Bi1 Sb1 Se3, Ti<sub>Bi</sub> in a sheet, 1 in 4 / PBEsol / lattice parameter a: 4.030 angstrom / cell parameter along the b axis: 6.978 angstrom / vertical height h between the lowest and highest atoms: 6.873 angstrom / average distance from the impurity site to the 6 nearest atoms: 2.621 angstrom / per-atom area change ΔA/A<sub>0</sub>: -1.082 %
Ge2SSe in Pmn21, As substituting for S, 25% As / rev-vdW-DF2 / lattice parameter a: 3.741 angstrom / cell parameter along the b axis: 10.58 angstrom / unit cell dimension c: 4.500 angstrom / average distance from the impurity site to the 3 nearest atoms: 2.568 angstrom / relative change in volume per atom: -0.074 %
monoclinic Ge1 Si5 Sn2 in Cm / PBEsol / lattice parameter a: 7.032 angstrom / cell parameter along the b axis: 4.060 angstrom / unit cell dimension c: 26.67 angstrom
hexagonal H3 N1 Se6 Sr2 in P-62m / r2SCAN / lattice parameter a: 8.342 angstrom / unit cell dimension c: 4.381 angstrom / calculated density: 4.190 g cm⁻³ / average nearest-neighbour interatomic distance: 1.891 angstrom / mean interatomic distance between strontium and its 15 nearest neighbouring atoms: 3.445 angstrom
monoclinic Ga1 In1 P2 in Pm, Ge<sub>P</sub> (site 4 of 6), 1 in 12 / PBEsol / lattice parameter a: 6.985 angstrom / cell parameter along the b axis: 3.963 angstrom / unit cell dimension c: 9.924 angstrom / average distance from the impurity site to the 4 nearest atoms: 2.492 angstrom / relative change in volume per atom: 0.948 %
Fe4 Ni1, thin (001)-oriented layer, about 7 Å thick / PBE / lattice parameter a: 2.866 angstrom / average nearest-neighbour interatomic distance: 2.440 angstrom
zinc blende GaAs in F-43m, Sb<sub>As</sub>, 1 in 16 / PBEsol / lattice parameter a: 5.717 angstrom / average distance from the impurity site to the 4 nearest atoms: 2.597 angstrom / relative change in volume per atom: 1.421 %
La<sub>2</sub>Zr<sub>2</sub>O<sub>7</sub> pyrochlore / PBE / lattice parameter a: 10.86 angstrom / calculated density: 5.939 g cm⁻³ / average nearest-neighbour interatomic distance: 2.179 angstrom / mean interatomic distance between zirconium and its 6 nearest neighbouring atoms: 2.115 angstrom [observed: a = 10.786 Å (pyrochlore, single crystal, X-ray diffraction), density = 6.05 g/cm³]
tetragonal Mg1 O1 in I4/mmm, F<sub>O</sub>, under -1.2% of biaxial strain in the (001) plane, 1 in 16 / PBE / lattice parameter a: 2.967 angstrom / unit cell dimension c: 4.386 angstrom / average distance from the impurity site to the 6 nearest atoms: 2.221 angstrom / relative change in volume per atom: 2.433 %
cubic Sb1 Sn1 V6 in Pm-3, Ge<sub>Sn</sub>, 1 in 4 / PBE / lattice parameter a: 4.924 angstrom / average distance from the impurity site to the 12 nearest atoms: 2.686 angstrom / relative change in volume per atom: -1.416 %
Ta5NbN6 in Pm / r2SCAN / lattice parameter a: 5.208 angstrom / cell parameter along the b axis: 2.908 angstrom / unit cell dimension c: 9.020 angstrom
TaSnTe4 in P2/m / PBE+D3(BJ) / lattice parameter a: 6.279 angstrom / cell parameter along the b axis: 3.768 angstrom / unit cell dimension c: 7.429 angstrom / calculated density: 7.668 g cm⁻³ / average nearest-neighbour interatomic distance: 2.819 angstrom / conventional unit cell angle β: 93.43 degrees
rhombohedral Al1 Ga2 N3 in R3, Cd<sub>Al</sub> (site 1 of 2), 1 in 4 / PBE / lattice parameter a: 5.588 angstrom / unit cell dimension c: 15.74 angstrom / average distance from the impurity site to the 4 nearest atoms: 2.213 angstrom / relative change in volume per atom: 3.896 %
TaNbN in P3m1 / PBEsol / lattice parameter a: 3.095 angstrom / unit cell dimension c: 4.809 angstrom
Hf1 O2, thin (100)-oriented layer, about 10 Å thick / PBEsol / lattice parameter a: 4.998 angstrom / cell parameter along the b axis: 5.021 angstrom / average nearest-neighbour interatomic distance: 1.994 angstrom / vertical height h between the lowest and highest atoms: 10.11 angstrom
tetragonal Co1 Fe3 in P4/mmm / PBEsol / lattice parameter a: 3.967 angstrom / unit cell dimension c: 2.789 angstrom
rhombohedral Ge3 N8 Si3 in R-3m, C<sub>N</sub> (next to 2 Ge and 2 Si), 12.5% C / PBEsol / lattice parameter a: 5.677 angstrom / unit cell dimension c: 13.91 angstrom / average distance from the impurity site to the 4 nearest atoms: 1.934 angstrom / relative change in volume per atom: 2.006 %
orthorhombic O2 Si1 in Pna2<sub>1</sub> / PBEsol / lattice parameter a: 5.105 angstrom / cell parameter along the b axis: 7.068 angstrom / unit cell dimension c: 5.059 angstrom
Pb2ZrTiO4S2 in I4mm, N substituting for S (next to 1 Zr), 1 in 6 / LDA / lattice parameter a: 5.502 angstrom / unit cell dimension c: 10.48 angstrom / mean separation between the doped site and its nearest neighbour (NN): 2.036 angstrom / relative change in volume per atom: -5.465 %
orthorhombic Co1 Fe1 in Cmmm / PBEsol / lattice parameter a: 2.783 angstrom / cell parameter along the b axis: 3.982 angstrom / unit cell dimension c: 3.943 angstrom / calculated density: 8.725 g cm⁻³ / average nearest-neighbour interatomic distance: 2.413 angstrom / closest atom–atom distance: 2.413 angstrom [observed: Co1 Fe1 (wairauite, Pm-3m): density = 8.23 g/cm³ (calculated from X-ray cell)]
monoclinic O5 Ta1 V1 in P2<sub>1</sub>/m / r2SCAN / lattice parameter a: 3.917 angstrom / cell parameter along the b axis: 3.722 angstrom / unit cell dimension c: 12.40 angstrom / calculated density: 5.731 g cm⁻³ / average nearest-neighbour interatomic distance: 1.796 angstrom / conventional unit cell angle β: 90.09 degrees
rhombohedral Co3 Ru1 Si4 in R3, Al<sub>Si</sub> (next to 6 Co, 1 Ru and 6 Si), 12.5% Al / PBEsol / lattice parameter a: 6.315 angstrom / unit cell dimension c: 7.891 angstrom / average distance from the impurity site to the 13 nearest atoms: 2.604 angstrom / relative change in volume per atom: 1.058 %
Be2TaVB2 in P-6m2, Mn substituting for V, 1 in 4 / PBEsol / lattice parameter a: 3.204 angstrom / unit cell dimension c: 6.103 angstrom / average distance from the impurity site to the 12 nearest atoms: 2.332 angstrom / relative change in volume per atom: -0.750 %
Mo1 Te4 W1, free-standing 2D crystal / PBEsol / lattice parameter a: 3.411 angstrom / cell parameter along the b axis: 6.258 angstrom / average nearest-neighbour interatomic distance: 2.720 angstrom / vertical height h between the lowest and highest atoms: 4.133 angstrom / mean interatomic distance between tellurium and its 3 nearest neighbouring atoms: 2.743 angstrom
monoclinic Ga2 Nb1 O8 Sb1 in Cm, Sn<sub>Ga</sub> (site 2 of 2), 1 in 8 / r2SCAN / lattice parameter a: 12.52 angstrom / cell parameter along the b axis: 3.840 angstrom / unit cell dimension c: 6.658 angstrom / average distance from the impurity site to the 6 nearest atoms: 2.055 angstrom / relative change in volume per atom: 2.368 %
cubic Cd4 S3 Se1 in P-43m / PBEsol / lattice parameter a: 5.880 angstrom
stannite Cu<sub>2</sub>ZnGeSe<sub>4</sub>, Mn<sub>Cu</sub>, 1 in 8 / PBEsol / lattice parameter a: 5.599 angstrom / unit cell dimension c: 11.13 angstrom / average distance from the impurity site to the 4 nearest atoms: 2.454 angstrom / relative change in volume per atom: 1.618 %
BaSn in Cmcm / PBE / lattice parameter a: 5.375 angstrom / cell parameter along the b axis: 12.75 angstrom / unit cell dimension c: 4.732 angstrom / calculated density: 5.242 g cm⁻³ / average nearest-neighbour interatomic distance: 3.340 angstrom / closest atom–atom distance: 3.012 angstrom [observed: a = 5.31, b = 12.485, c = 4.65 Å (on the paper's own axes)]
trigonal Mo1 P1 in P3m1 / r2SCAN / lattice parameter a: 3.236 angstrom / unit cell dimension c: 3.183 angstrom
hexagonal C2 Si1 W1 in P6<sub>3</sub>mc, Al<sub>Si</sub>, 1 in 8 / PBEsol / lattice parameter a: 3.112 angstrom / unit cell dimension c: 11.13 angstrom / average distance from the impurity site to the 4 nearest atoms: 2.004 angstrom / relative change in volume per atom: 0.909 %
InGaSb2 in P1, Zn substituting for In (site 1 of 3), 1 in 6 / PBEsol / lattice parameter a: 4.389 angstrom / cell parameter along the b axis: 7.725 angstrom / unit cell dimension c: 11.74 angstrom / average distance from the impurity site to the 4 nearest atoms: 2.622 angstrom / relative change in volume per atom: -2.523 %
orthorhombic Si2 Ti1 Zr1 in Pmc2<sub>1</sub>, Nb<sub>Zr</sub> (site 2 of 2), 25% Nb / r2SCAN / lattice parameter a: 3.705 angstrom / cell parameter along the b axis: 10.24 angstrom / unit cell dimension c: 6.719 angstrom / average distance from the impurity site to the 7 nearest atoms: 2.694 angstrom / relative change in volume per atom: -2.075 %